Experimentally, unstrained GaN (zincblende, F-43m) has a band gap of 3.3 eV (0 K, direct). According to PBEsol, beta-gallium nitride (uniaxial strain ε = +1% along [111]) has a calculated direct gap Eg,dir of 1.656 eV.
According to HSE06, Al2ScInN4 in P3m1 (under biaxial strain of +2% in the (10-10) plane, other dimensions fixed) has a calculated direct gap Eg,dir of 2.468 eV.
At the GW (G₀W₀@LDA) level, barium hydride iodide in P4/nmm (under +1.12% shear between [100] and [001]) shows a calculated direct gap Eg,dir of 3.795 eV.
When SnO2 (P42/mnm) is measured, the band gap is 3.6 eV (bulk). According to PW91, tin dioxide in P42/nmc has a calculated direct gap Eg,dir of 1.073 eV.
In the lab, InP (F-43m) shows a band gap of 1.34 eV (zincblende, 300 K). At the PBE0 level, ZB indium phosphide shows a calculated direct gap Eg,dir of 2.009 eV.
At the PBE level, GaAlSc2O6 in Cm shows a calculated direct gap Eg,dir of 2.785 eV.
According to GW (G₀W₀@PBE), YAl2BN4 in P3m1 has a calculated direct gap Eg,dir of 2.996 eV.
At the HSE06@PBE level, spinel magnesium gallate (under biaxial strain of +2% in the (001) plane, other dimensions fixed) shows a calculated direct gap Eg,dir of 4.332 eV.
According to RPBE, ScGaInAlO6 in Cm (+0.8% uniaxial strain along [010]) has a calculated direct gap Eg,dir of 2.968 eV.
At the PW91 level, InScO3 in R-3c shows a calculated direct gap Eg,dir of 2.035 eV.
Measurements on NaBiS2 (alloy, Fm-3m) find a band gap of 1.4 eV (nanostructure, optical absorption). At the HSEsol level, NaBiS2 in R-3m shows a calculated direct gap Eg,dir of 2.197 eV.
According to HSE06@PBE, NaCs3BrICl2 in P4/mmm has a calculated direct gap Eg,dir of 4.550 eV.